Calculated properties

Crystal  Space group  Case  Method  Remark  Result  measured
PrPt  Pnma  -  r2SCAN+D4  -  volume 24.4 Å³/atom  -
Bi<sub>4</sub>GeTe<sub>7</sub>  P-3m1, trigonal  -  BLYP  it relaxed far from the starting structure  lattice constant a 4.532 Å; lattice constant c 38.200 Å  a = 4.352, c = 23.925 Å (hexagonal)
B<sub>6</sub>Ba<sub>2</sub>H<sub>4</sub>O<sub>13</sub>  P2<sub>1</sub>, monoclinic  at the r2SCAN geometry  DD-r2SCANH with spin-orbit coupling  -  calculated least direct gap 9.37 eV  -
alpha-Zn3P2  P42/nmc  -  optB86b-vdW  -  energy of formation -0.18 eV/atom  formation enthalpy = -159 kJ/mol, or -0.3296 eV/atom (298 K, relative to white phosphorus)
cubic scandium oxide  Ia-3, cubic  -  r2SCAN+rVV10  -  energy of formation -3.91 eV/atom  formation enthalpy = -1910.6 kJ/mol, or -3.9604 eV/atom
Zr2Co  I4/mcm  -  r2SCAN+D3  -  spin moment of Zr 0.00 μB; spin moment of Co 0.78 μB  -
Ba2GaSe4  P21/c  -  AM05  -  energy of formation -1.44 eV/atom  -
B20 AlPt  -  -  r2SCAN+D3  -  volume 14.3 Å³/atom  -
sulvanite Cu3NbSe4  P-43m  -  RPBE  -  volume 24.8 Å³/atom  -
paramelaconite (Cu<sub>4</sub>O<sub>3</sub>)  -  -  B3LYP  -  calculated band gap 2.53 eV  Cu4O3 (I41/amd): band gap = 1.34 eV (film, UV-visible transmission)
helvite (Be<sub>3</sub>Mn<sub>4</sub>O<sub>12</sub>SSi<sub>3</sub>)  -  -  vdW-DF2  -  spin moment of Mn 3.98 μB  -
chromium(III) oxychloride (CrOCl)  Pmmn, orthorhombic  -  revPBE+D3, Reuss's bound, as under hydrostatic pressure  -  bulk modulus 29 GPa  bulk modulus = 29 GPa (orthorhombic FeOCl-type layered ambient phase, single crystal, single-crystal x-ray diffraction in diamond anvil cell)
RhPb  P6/mmm  -  GGA-PBEsol  -  lattice constant a 5.661 Å; lattice constant c 4.452 Å  a = 5.678, c = 4.428 Å (diffraction)
B2 nickel monoaluminide  -  -  RPBE  -  isotropic shear modulus 69.0 GPa; isotropic Young's modulus 180 GPa; isotropic Poisson's ratio 0.301; elastic constant C11 196 GPa; elastic constant C12 128 GPa; elastic constant C13 128 GPa  shear modulus = 71.5 GPa (B2, 298 K), Young's modulus = 190 GPa, Poisson's ratio = 0.31 (CsCl type (B2)), C11 = 199 GPa, C12 = 137 GPa
RhSn<sub>2</sub>  I4/mcm, tetragonal  -  DFT-LDA  -  lattice constant a 6.351 Å; lattice constant c 5.625 Å  a = 6.412, c = 5.655 Å (high-temperature form, CuAl2 type (C16), X-ray diffraction)
inverse spinel nickel ferrite  Imma, orthorhombic  -  r2SCAN0  -  lattice constant a 5.895 Å; lattice constant b 5.867 Å; lattice constant c 8.281 Å  -
sodium chlorate (NaClO<sub>3</sub>)  P2<sub>1</sub>3, cubic  -  revPBE  of the electrons alone, at long wavelengths  refractive index 1.48; birefringence 0.000  refractive index = 1.513 (at 656.3 nm, 298 K)
BIn<sub>2</sub>O<sub>12</sub>P<sub>3</sub>  P6<sub>3</sub>/m, hexagonal  -  r²SCAN  -  volume 12.6 Å³/atom  volume = 12.42 Å³/atom (293 K, diffraction)
AsK<sub>3</sub>Se<sub>11</sub>Ta<sub>2</sub>  Cc, monoclinic  -  HSE06, corrected for spin-orbit coupling  -  calculated least direct gap 2.06 eV  -
Be<sub>4</sub>H<sub>2</sub>O<sub>9</sub>Si<sub>2</sub>  Cmc2<sub>1</sub>, orthorhombic  -  rev-vdW-DF2  -  bulk modulus 71 GPa  bulk modulus = 72 GPa (bertrandite, high-pressure X-ray diffraction)
antimony telluroiodide (SbTeI)  C2/m, monoclinic  -  r²SCAN  -  volume 37.8 Å³/atom  volume = 34.63 Å³/atom (diffraction)
hexagonal lanthanum oxysulfide  -  -  HSE  -  calculated least direct gap 4.42 eV  -
orthoferrite TbFeO<sub>3</sub>  -  -  RPBE  -  energy of formation -2.26 eV/atom  formation enthalpy = -1372 kJ/mol, or -2.845 eV/atom (298.15 K, solid-state electrochemical cells and DSC)
cobalt antimonate (CoSb<sub>2</sub>O<sub>6</sub>)  P4<sub>2</sub>/mnm, tetragonal  -  r2SCAN0  -  calculated band gap 3.42 eV  optical gap = 1.82 eV (powder, UV-visible spectroscopy)